DFT results

compound, symmetry, system, theory, remark, result, experiment
FePt6Zn, P4/mmm, -, DFT-PBEsol, -, density of states within about 0.2 eV of the Fermi energy 0.775 states/eV per atom; spin polarization near the Fermi level -1.31 %; largest local magnetic moment (spin contribution) 3.147 μB; orbital magnetic moment of the most magnetic element 0.033 μB, -
C4H5N3O2, P1, under 4 GPa pressure, r²SCAN+D3(BJ), -, volume 7.9 Å³/atom, "C4H5N3O2 (P1) at ambient pressure: volume 9.69 Å³/atom (105 K, diffraction)"
MnO2, Pnnm, -, SCAN, -, largest local magnetic moment (spin contribution) 2.590 μB, "MnO2 (rutile, P42/mnm): ordered moment 2.34 μB (for Mn, neutron scattering)"
ScTiPd6, P4/mmm, +1% (001) biaxial strain, DFT-PBEsol, -, calculated energy gap 0.00 eV, -
W2CoPtNi2, P4mm, -, DFT-HSE06, doubtful: it includes the strain energy of another functional's geometry, E_form 0.08 eV per atom, -
Cs2NaZnF6, Fm-3m, -0.5% biaxial strain in the (111) plane, PET-OMAD-S (machine-learned potential), -, E_strain 0.203 meV per atom; mean in-plane stress σ∥ (positive = tensile) -0.389 GPa, -
PdPtB, Cm, -, PET-MAD-S 1.6 (machine-learned potential), -, bulk elastic modulus 181 GPa, -
Cs2N2F, C2/m, -, PET-MAD-S 1.6 (machine-learned potential), -, lowest zone-centre optic mode frequency (negative when imaginary) 52.77 cm^-1, -
layered LiCrO2, -, +1.6% strain applied along the [0001] axis, HSE03, not the ground state, calculated energy gap 3.81 eV, -
TiV2CrN4, Imma, Imma order with 46% unlike pairs, DFT-r2SCAN, doubtful, density of states within about 0.4 eV of the Fermi energy 0.415 states/eV per atom; spin polarization near the Fermi level 18.05 %; largest local magnetic moment (spin contribution) 2.493 μB, -
Y2CoNi3Si4, P-4m2, +1.5% (100) biaxial strain, DFT-PBEsol, -, total magnetic moment per atom 0.05 μ_B/atom, -
TiMn4Al, F-43m, -, DFT-r2SCAN, doubtful: two programs disagree under PBEsol, reflectivity at 589 nm 68.25 %; imaginary part of the refractive index at 589 nm 4.881; imaginary part of the refractive index at 193 nm 2.344, -
Ta2Ir, I4/mmm, +2% uniaxial strain along [001], MS2, -, calculated energy gap 0.00 eV, -
MgHgBeS3, P3m1, -, DFT (LDA), -, mh* (harmonic average over directions) 0.547 mₑ, -
Cr3GaC2, P6_3/mmc, +1% strain applied along the [11-20] axis, r²SCAN-L, -, density of states within about 0.4 eV of the Fermi energy 0.803 states/eV per atom; spin polarization near the Fermi level 39.96 %; largest local magnetic moment (spin contribution) 1.410 μB, -
MnCo4Al2Ga, Pmmm, -, PET-OMat-S (machine-learned potential), -, bulk elastic modulus 172 GPa, -
HgInSb, C2/m, -, DFT-PBEsol, -, density of states within about 0.2 eV of the Fermi energy 0.361 states/eV per atom, -
FeCo4Pt6Ni, Pmm2, -, SevenNet-l3i5 (machine-learned potential), -, volume 13.4 Å³/atom, -
Hf3Co4Ge4, Immm, -, SevenNet-l3i5 (machine-learned potential), -, lowest zone-centre optic mode frequency (negative when imaginary) 49.98 cm^-1, -
K3CeSb2S8, P2_1/c, -, MACE-MPA-0 (machine-learned potential), without LO-TO splitting, highest-frequency Γ mode without LO–TO splitting 386 cm^-1, -
ZrVS2Se2, P-6m2, -, HSEsol, -, total magnetic moment per atom 0.18 μ_B/atom, -
SiGe, P-3m1, -, PET-OMAD-S (machine-learned potential), without LO-TO splitting, highest-frequency Γ mode without LO–TO splitting 461 cm^-1, "Si0.5Ge0.5 (diamond-type random alloy, Fd-3m): highest zone-centre phonon 490 cm⁻¹ (film, 300 K, Raman scattering)"
Zr5In2N3, R-3m, -, DFT-r2SCAN, -, density of states within about 0.2 eV of the Fermi energy 0.417 states/eV per atom, -
Rb3SbF6, R3, -, SevenNet-l3i5 (machine-learned potential), -, bulk elastic modulus 26 GPa, -
SbIn3Se6, P2_1/m, at the lattice parameters of SbIn3S6, DFT-HSE06, -, calculated energy gap 1.58 eV, -
SrVF6, R-3m, spins alternating (10-10) planes, optB88-vdW, -, total magnetic moment per atom 0.00 μ_B/atom, -
Mn3Co5Pt2, P3m1, -, DFT-r2SCAN, -, spin polarization near the Fermi level -57.43 %, -
BaFePtP2, F222, -, MACE-MPA-0 (machine-learned potential), -, bulk elastic modulus 69 GPa, -
TiNbO4, I-4m2, +4.5% [100]/[001] shear strain, DFT-PBEsol, -, density of states within about 0.2 eV of the Fermi energy 0.612 states/eV per atom; spin polarization near the Fermi level 52.55 %; largest local magnetic moment (spin contribution) 0.393 μB; E_strain 2.243 meV per atom; shear stress 1.339 GPa, -
PbHg3Se3Te, Pmm2, -, DFT-HSE06, -, calculated lowest direct band-gap energy E_dir 1.493 eV, -
KMnVF6, P312, -1% (0001) biaxial strain, DFT-r2SCAN, -, largest local magnetic moment (spin contribution) 4.605 μB; E_strain 1.103 meV per atom; mean in-plane stress σ∥ (positive = tensile) -0.893 GPa, -
IrCo6Ni5, Cmmm, +1.5% strain applied along the [001] axis, DFT-PBEsol, -, total magnetic moment per atom 1.15 μ_B/atom, -